Calculated properties

DFT-r2SCAN run on PmScS3 in Pnma finished: V/N = 22.1 Å^3/atom
r2SCAN+rVV10 run on Rb₂Sn₂Te₃ in #15, Sn-119 Mossbauer data finished: Sn Mössbauer isomer shift with respect to CaSnO₃ or SnO₂ = 3.24 mm/s, Sn quadrupole splitting = 0.95 mm/s, electric field gradient V_zz at Sn = -11.4 ×10²¹ V/m², asymmetry parameter of the electric field gradient at Sn = 0.28
DFT-r2SCAN run on ScMg₅ in #65 finished: interband ε_2 at 0.5 eV = 96, interband ε_2 at 0.75 eV = 67, interband ε_2 at 1 eV = 37, interband ε_2 at 1.25 eV = 25, interband ε_2 at 1.5 eV = 20, interband ε_2 at 2 eV = 20
r2SCAN+U run on Na3In2CrO6 in C2/m finished: mean combined spin moment of each Cr atom and the polarization it induces = 3 μ_B
DFT-r2SCAN run on Ba2RhPtGa6 in R-3m finished: R(450 nm) = 54 %, R(550 nm) = 58 %, R(633 nm) = 53 %, R(650 nm) = 53 %
r2SCAN+rVV10 shifted to the HSE06 gap run on C₁₂H₂₈O₄P₂S₄ in #2 finished: direct optical absorption onset E_onset at 1 μm⁻¹ = 4.56 eV, calculated onset energy in excess of the band gap E_g = 0.34 eV, direct optical absorption onset E_onset at 10 μm⁻¹ = 4.58 eV, 589 nm absorption coefficient due to k-conserving transitions = 0.00 per μm, theoretical maximum power conversion efficiency of a 0.5 μm thick solar cell from direct absorption = 0.0 %
DFT-r2SCAN run on NdMnPO in #129 (remark: 4f levels left out; 4f moments left out) finished: dE_g/dP = -22.6 meV/GPa, calculated hydrostatic deformation potential of the gap (dE_g/dlnV) = 1.79 eV, calculated V(∂E_g^dir/∂V) = 1.50 eV, relative change in magnetic moment per unit volumetric strain, (dM/M)/(dV/V) = 0.48, incompressibility K = 79.3 GPa
DFT-r2SCAN run on Yb₃Cu₆Sn₅ in #71 finished: ω_p = 3.37 eV, root-mean-square Fermi velocity = 3.76 ×10⁵ m/s, product of resistivity and mean free path = 17.5 ×10⁻¹⁶ Ω m², lowest plasma frequency ω_p = 3.17 eV, maximum Drude plasma frequency = 3.58 eV, ρλ along the most favorable axis = 16.8 ×10⁻¹⁶ Ω m²
DFT-r2SCAN run on Mn₂Pt₉Ga in #123 finished: DOS at the Fermi level (SOC included) = 0.71 per eV per atom
r2SCAN+U run on CrGeRuO₆ in #102 finished: avg. Bader vol. (Cr) = 7.4 Å^3, avg. Bader vol. (Ge) = 6.0 Å^3, avg. Bader vol. (Ru) = 9.9 Å^3, avg. Bader vol. (O) = 11.1 Å^3
DFT-r2SCAN run on CaAl2O4 in P63 finished: bulk modulus K = 85 GPa
DFT-HSE06 run on Zn₄Ta₂O₉ in #165 finished: calculated VBM–CBM gap = 4.77 eV
r2SCAN+rVV10 run on Ba₂Sr₃As₄ in #14 finished: Ba 5p orbital occupancy per atom = 6.0, occupied Ba 5p band centre relative to the VBM = -13.16 eV, As 4s orbital occupancy per atom = 1.8, occupied As 4s band centre relative to the VBM = -9.34 eV, As 4p orbital occupancy per atom = 4.7, occupied As 4p band centre relative to the VBM = -1.33 eV
r2SCAN+rVV10 run on Np2SnCl8 in C2/m finished: μ_0M_s = 0.32 T
DFT-r2SCAN run on MgTi₂Al₂ in #127 finished: Fermi-level DOS projected onto Ti 3d orbitals (per eV per Ti atom) = 1.67, Fermi-level DOS projected onto Al 3p orbitals (per eV per Al atom) = 0.29
DFT-r2SCAN run on LaPdPtGa in #164 finished: minimum palladium–gallium bond distance d_min = 2.62 Å, minimum platinum–gallium bond distance d_min = 2.65 Å, minimum lanthanum–platinum bond distance d_min = 3.06 Å
DFT-r2SCAN run on Ba₃Cu₂RuO₉ in #164 finished: E_f = -1.75 eV/atom
r2SCAN+U+rVV10 run on NaCuNpCl6 in P-31c finished: avg. Bader vol. (Na) = 9.1 Å^3, avg. Bader vol. (Cu) = 12.3 Å^3, avg. Bader vol. (Np) = 18.2 Å^3, avg. Bader vol. (Cl) = 30.5 Å^3
DFT-r2SCAN run on Y3Rh4Sn4 in Immm finished: volume-normalised absorption cross-section of a small spherical particle in water over 400–700 nm = 20 μm²/μm³, volume-normalised absorption cross-section of a small spherical particle in water over 700–1350 nm = 6.4 μm²/μm³
r2SCAN+rVV10 run on C₂H₆OS in #14 finished: elastic constant C46 = -0.9 GPa
DFT-r2SCAN run on TaNbW in #42 finished: E_f = -0.03 eV/atom
r2SCAN+rVV10 run on C9H6FeO8 in P-1 finished: V/N = 11.2 Å^3/atom [experiment: volume 11.81 Å³/atom (100 K, diffraction)]
DFT-r2SCAN run on Mg₂B₂O₅ in #14 finished: ratio of bulk modulus to shear modulus = 1.95, longitudinal sound velocity = 8.59 km s⁻¹, transverse elastic wave velocity v_t = 4.74 km s⁻¹, Debye velocity = 5.28 km s⁻¹, Debye temperature = 743 K, κ_min = 2.2 W/mK
DFT-r2SCAN run on KBa3RuO6 in R-3c finished: antiferromagnetic transition temperature = 28 K, mean-field estimate of the ordering temperature = 36 K, θ_CW = -36 K, magnon bandwidth = 6.3 meV, maximum magnon velocity = 3.6 km s⁻¹